[HSE] HoOBr [P4/nmm, #129] (remark: 4f levels left out): theoretical band gap = 5.59 eV
[HSE06+D3] YOF [P3̄m1, #164]: theoretical band gap = 6.68 eV; vs measured: YOF (R-3m): band gap 7.2 eV (powder)
[HSE] RaCu₂SnTe₄ [I222, #23]: theoretical band gap = 0.74 eV
[HSE] Sr₃Sc₂O₅I₂ [I4/mmm, #139]: theoretical band gap = 5.32 eV
[HSE] HgCl [Pna21]: theoretical band gap = 3.54 eV; vs measured: HgCl (I4/mmm): band gap 3.5 eV
[r²SCAN] Sr₄Cd₃Si₅ [P6̄m2, #187]: theoretical band gap = 0.00 eV
[DD-r²SCANH with spin-orbit coupling] Pb₂Y₂O₇ [Fd3̄m, #227]: theoretical band gap = 2.88 eV
[HSEsol] AgTaSe2 [P63/mmc]: theoretical band gap = 0.07 eV
[HSE] YB₃O₆ [Ibam, #72]: theoretical band gap = 6.93 eV
[HSE] Sr₃N₂Te [Pnma, #62]: theoretical band gap = 0.56 eV
[r²SCAN] BaTi(PO4)2 [C2/m]: theoretical band gap = 3.14 eV; vs measured: BaTi(PO4)2 (phase not stated): band gap 3.8 eV (298 K)
[r²SCAN] ZnCr₂Se₂S₂ [F4̄3m, #216]: theoretical band gap = 1.36 eV
[HSE] Na₅SbO₅ [C2/m, #12]: theoretical band gap = 3.50 eV
[HSE] Li2BeGeO4 [I-4]: theoretical band gap = 6.56 eV
[DD-RSH-CAM with spin-orbit coupling] NaInSe₂ [R3̄m, #166]: theoretical band gap = 2.28 eV
[r²SCAN] Tm₂Lu₄S₉ [P1, #1] (remark: 4f levels left out): theoretical band gap = 2.51 eV